PtRuBaO6(11-20) surface (P312, No. 149), thickness t = 10.5 Å by optB88-vdW → VBM depth below vacuum 5.42 eV
HgBa2O2Br2(010) surface (C2/m, No. 12), thickness t = 4.2 Å by r2SCAN → VBM depth below vacuum 6.12 eV
2H-WS2 (P63/mmc, No. 194), two-dimensional crystal, 1L by r2SCAN+D3(BJ) → VBM depth below vacuum 5.89 eV [observed: WS2 (R3m): ionisation energy = 5.74 eV (film, 1 layer)]
Sr5Se4Te(100) surface (I4/m, No. 87), thickness t = 14.9 Å by GAM → VBM depth below vacuum 4.30 eV
HgCd3S2Te2(11-20) surface (P3m1, No. 156), thickness t = 6.5 Å by BEEF-vdW → VBM depth below vacuum 5.76 eV
SnPb4S5(110) surface (C2/m, No. 12), thickness t = 7.8 Å by r2SCAN → VBM depth below vacuum 4.99 eV
Ge2ZrF8 (C2/m), sheet, 2 layers by r2SCAN+rVV10 → VBM depth below vacuum 7.32 eV
Pb2CdSeTe2 (C2/m), (110) surface, 8.3 Å film by r2SCAN → VBM depth below vacuum 4.95 eV
In2PAs(100) surface (Pmn21, No. 31), thickness t = 4.2 Å by PBEsol → VBM depth below vacuum 5.24 eV
NiInF6(10-10) surface (R-3, No. 148), thickness t = 5.8 Å by HSE06 (remark: doubtful: this k-mesh is coarse for a metal) → VBM depth below vacuum 10.69 eV
B7N4P3 (Cm, No. 8), two-dimensional crystal, thickness of 2 layers by rVV10 (remark: doubtful) → VBM depth below vacuum 4.50 eV
Hg3STe2(100) surface (Imm2, No. 44), thickness t = 4.5 Å by r2SCAN → VBM depth below vacuum 5.39 eV
MgTeMoO6 (P21212), sheet, 2 layers by optB86b-vdW → VBM depth below vacuum 8.05 eV
Sn4TiS5Se5, two-dimensional crystal by r2SCAN (remark: doubtful) → VBM depth below vacuum 6.25 eV
Mo3W2Se10, S_Se center (site 2 of 5) in a sheet, sublattice concentration 1/20 by HSE06 (remark: doubtful) → VBM depth below vacuum 5.68 eV
Cs2GeCl5Br(100) surface (I4mm, No. 107), thickness t = 11.0 Å by LDA → VBM depth below vacuum 6.80 eV
CaBaGe(100) surface (Pnma, No. 62), thickness t = 12.7 Å by WC → VBM depth below vacuum 2.97 eV
AlAgSe2(101) surface (P42/m, No. 84), thickness t = 17.2 Å by HSE06 → VBM depth below vacuum 6.52 eV
ZnCd2S2Te(010) surface (Imm2, No. 44), thickness t = 6.3 Å by PBEsol → VBM depth below vacuum 5.09 eV
half-Heusler RhTiSb(110) surface (F-43m, No. 216), thickness t = 8.6 Å by HSE06 → VBM depth below vacuum 4.57 eV
HgCdS2(11-20) surface (P3m1, No. 156), thickness t = 8.3 Å by HSE06 → VBM depth below vacuum 6.40 eV
AgSbS2(001) surface (P2/c, No. 13), thickness t = 5.4 Å by mTASK → VBM depth below vacuum 5.10 eV
SnAg2SSe2(010) surface (Cmc21, No. 36), thickness t = 3.6 Å by PBEsol → VBM depth below vacuum 5.12 eV
NiTi2O5 (Cmcm), (001) surface, 9.8 Å film by LDA+U → VBM depth below vacuum 5.79 eV
beta-CuRbC2(110) surface, thickness t = 9.5 Å by r2SCAN → VBM depth below vacuum 4.43 eV
CrThS3(100) surface (Pnma, No. 62), thickness t = 3.5 Å by HSE06 (remark: not the ground state) → VBM depth below vacuum 6.18 eV
CuBaSF(100) surface (P4/nmm, No. 129), thickness t = 8.1 Å by PBEsol → VBM depth below vacuum 3.60 eV
CaBaSi(100) surface (Pnma, No. 62), thickness t = 16.9 Å by r2SCAN+rVV10 → VBM depth below vacuum 3.76 eV
BiSO(100) surface (I4/mmm, No. 139), thickness t = 3.9 Å by HSE06 → VBM depth below vacuum 5.72 eV
SrS2O6 (R3, No. 146), two-dimensional crystal, thickness of 2 layers by PBEsol+D3(BJ) → VBM depth below vacuum 8.00 eV
Sn2Ge2S3Se5 (Pm), sheet, 3 layers by PBEsol+D3(BJ) (remark: doubtful) → VBM depth below vacuum 6.07 eV
Ga2InTeSe2 (Cm, No. 8), two-dimensional crystal, thickness of 2 layers by PBEsol+D3(BJ) (remark: doubtful) → VBM depth below vacuum 5.09 eV